DFT results

1. TiO2 (Fd-3m): CHGNet 0.3.0 (machine-learned potential) bulk modulus K 104 GPa; vs experiment: TiO2 (tetragonal): bulk modulus 206 GPa (polycrystal, 293 K, isotropic average from single-crystal data)
2. GaAl5N3P3 (P3m1): r²SCAN bulk modulus K 122 GPa
3. NaLaHf2O6 (Cmmm): MACE-MPA-0 (machine-learned potential) bulk modulus K 159 GPa
4. AgCuPtSn (F-43m): PET-OMat-S (machine-learned potential) bulk modulus K 121 GPa
5. BiSc2InN4 (P4/mmm): GGA-PBE bulk modulus K 155 GPa
6. Ta3W2C5 (C2/m): PET-OMat-S (machine-learned potential) bulk modulus K 323 GPa
7. Hf3WC4 (R-3m): SevenNet-0 (machine-learned potential) bulk modulus K 273 GPa
8. Ni: GGA-PBE bulk modulus K 201 GPa; vs experiment: bulk modulus 176 GPa (fcc, polycrystal)
9. Sc2GaAlO6 (Cm): MACE-MPA-0 (machine-learned potential) bulk modulus K 122 GPa
10. Ga2AlP2Sb (P3m1): PET-OMat-S (machine-learned potential) bulk modulus K 62 GPa
11. B1 ZrN: r²SCAN bulk modulus K 264 GPa; vs experiment: bulk modulus 248 GPa
12. Ta2NbCo9 (P4/mmm): MACE-MPA-0 (machine-learned potential) bulk modulus K 239 GPa